Computed values

crystal & symmetry & system & functional & remark & result & observed \\
\hline
AuInSe$_2$ & #156 & - & PBE & - & elastic stiffness c33 29.93 GPa; elastic stiffness c44 5.06 GPa & - \\
ZrTaNb$_2$N$_4$ & #156 & - & PBEsol & - & mean atomic volume 11.0 Å3/atom & - \\
ordered NaSbTe$_{0.5}$Se$_{1.5}$ & #6 & ε$_{biax}$ = -3% in the (001) plane & PBEsol & - & mean atomic volume 25.8 Å3/atom & - \\
Si5GeN8 & Cc & +2% biaxial strain in the (001) plane & PBEsol & doubtful & harmonic mean of the directional hole effective masses 1.300 mₑ & - \\
silver diphosphide (AgP$_2$) & #14 & - & PW91 & - & mean atomic volume 19.4 Å3/atom & volume 18.76 Å³/atom (diffraction) \\
GeSi$_2$O$_6$ & #21 & pressurized to 12 GPa & PW91 & - & theoretical electronic band gap 4.94 eV & - \\
PbSrTi$_2$O$_6$ & #99 & - & PBE+U & - & theoretical lowest direct bandgap 2.890 eV & - \\
ordered In$_{0.5}$Ga$_{0.5}$As$_{0.5}$P$_{0.5}$ & #160 & - & PBE & - & ΔH$_f$ -0.25 eV/atom & - \\
MgCdZnO$_3$ & #4 & ε$_{biax}$ = -3% in the (001) plane & MACE-MPA-0+D3(BJ) (machine-learned potential) & - & strain energy per atom 11.92 meV atom⁻¹; mean in-plane stress (negative in compression) -5.035 GPa & - \\
copper (Cu) & #213 & - & PET-MAD-S 1.6 (machine-learned potential) & - & mean atomic volume 11.7 Å3/atom & Cu (Fm-3m): volume 11.50 Å³/atom (diffraction) \\
ordered CdSe$_{0.5}$Te$_{0.5}$ & #21 & C222-ordered & PET-OMAD-S (machine-learned potential) & - & ΔH$_f$ -0.46 eV/atom & - \\
ordered W$_{0.5}$Mo$_{0.5}$S$_{0.75}$Se$_{1.25}$ & #156 & - & LDA & - & theoretical electronic band gap 0.59 eV & - \\
MgY$_4$ScIr$_2$ & #166 & - & PET-OMat-S (machine-learned potential) & - & softest optical mode frequency at q = 0 (negative if unstable) -42.66 1/cm & - \\
ordered Hf$_{0.75}$Zr$_{0.25}$O$_2$ & #115 & - & revPBE & - & theoretical electronic band gap 4.45 eV & - \\
Cr$_2$Tl & #139 & ε_[001] = +0.5%, uniaxial & PBEsol & - & mean atomic volume 14.6 Å3/atom & - \\
Al$_3$Cu$_2$ & #164 & - & PBE & - & electronic density of states near the Fermi level (within about 0.2 eV) 0.265 states/eV per atom & - \\
Co$_2$Cu$_2$Al & #139 & - & WC & - & magnetic moment per atom 0.27 μB per atom & - \\
strontium subnitride (Sr$_2$N) & #166 & - & PBEsol & - & mean atomic volume 28.7 Å3/atom & - \\
WMo$_2$S$_4$Se$_2$ & #156 & ε_[1$\bar{1}$00] = +0.75%, uniaxial & GFN1-xTB (tight binding) & doubtful: it relaxed to a cell whose proportions differ from the given one's by over 8% & harmonic mean of the directional hole effective masses 0.704 mₑ; strain energy per atom 0.474 meV atom⁻¹; uniaxial stress (tension positive) 1.111 GPa & - \\
GeSi$_2$N$_4$ & #9 & (001) biaxial strain, ε$_∥$ = -2.25%, ε$_⊥$ = 0 & PBEsol & doubtful & harmonic mean of the directional hole effective masses 1.276 mₑ & - \\
PbSi$_2$ & #156 & - & PBE & - & elastic stiffness c33 104.9 GPa; elastic stiffness c44 28.78 GPa & - \\
NbFeCo$_3$Cu$_3$ & #115 & -3.6% axial strain along [001] at fixed cross-section & PBEsol & - & average nearest-neighbor distance 2.461 angstrom; shortest Nb–neighbor distance in the first coordination shell 2.530 angstrom; maximum distance from Nb to its first-shell neighbors 2.554 angstrom & - \\
ZrSnSe$_3$Te & - & two-dimensional structure & r2SCAN+rVV10+SOC & doubtful & vacuum work function 5.49 eV & - \\
ordered Ge$_{0.25}$Sn$_{0.75}$O & #99 & - & r2SCAN+rVV10 & doubtful & harmonic mean of the directional hole effective masses 1.957 mₑ & - \\